According to r²SCAN, Ca3Ni2In3 (space group C2/m) has a ΔEf of -0.41 eV/atom.
At the r²SCAN level, interstitial Mn in Mo₂GaC MAX phase (remark: with the framework broken) shows a binding energy of a single interstitial Mn atom of -1.38 eV.
At the HSE06 level, monoclinic CsAlTe₃ (space group #14) shows a calculated direct gap Eg^dir of 2.23 eV and a calculated electronic band gap Eg with SOC included of 1.99 eV.
According to r²SCAN, monoclinic Ba₂Ru₃O₁₀ (space group #12) has a ΔEf of -1.67 eV/atom.
At the r2SCAN+rVV10 level, D88 Zr₅Si₃ shows a cell volume per atom of 19.2 Å³/atom. Experimentally, Zr5Si3 (P63/mcm) has a volume of 18.71 Å³/atom (diffraction).
At the r²SCAN level, Ti3B4 (space group Immm) shows a bulk modulus B0 of 233 GPa.
According to r2SCANh, triclinic KAg₇Al₈O₁₆ (space group #1) has a calculated band-gap energy of 2.36 eV.
At the an optimally tuned hybrid (PBE-based, with a spin-orbit correction) level, Sr2AlNbO6 (space group Fm-3m) shows a calculated energy difference ΔEg between the smallest direct and fundamental band gaps using the optimally tuned (OT) hybrid of 0.00 eV.
According to r²SCAN, triclinic FeHf₁₄ZrO₃₂ (space group #1) (remark: the magnetic order is undecided) has a maximum local magnetic moment of 3.17 Bohr magnetons, a μ0M of 0.08 T and an energetic preference for ferromagnetism over the lowest-lying alternative ordering of 0.0 meV per magnetic atom.
At the r²SCAN level, triclinic NiAl₈Si₇O₂₈ (space group #1) shows a bulk modulus B0 of 137 GPa.
According to r²SCAN, rhombohedral CoPt₇N₁₆ (space group #148) has a shear modulus of 193 GPa and a Young modulus of 479 GPa.
According to r²SCAN, monoclinic Ca₂PtRhO₆ (space group #14) has a cell volume per atom of 11.4 Å³/atom.
At the r²SCAN level, the (001) surface of La2CuS4 (space group P21/c) shows a γ_surf of 0.66 J/m2.
According to RPBE, a (0001)-oriented surface of hexagonal Sc₁₀Ge₃Sb₃ (space group #189) has a NH adsorption energy (RPBE) of -2.06 eV, a NH₂ adsorption energy (RPBE) of -1.57 eV and a DFT-RPBE adsorption energy of NH relative to that of NH₂ of -0.48 eV.
According to the study of a defect (r2SCAN, against HSE06's band edges), interstitial H in monoclinic BaAs₂O₆ (space group #15) has a ΔHf of the defect at EF = E_VBM + Eg/2 in its most favorable growth limit of 0.32 eV.
According to r2SCAN+rVV10, a (032)-oriented surface of monoclinic lithium zinc orthogermanate (Li₂ZnGeO₄) (space group #7) (remark: may be polar) has a γ_surf of 1.13 J/m2.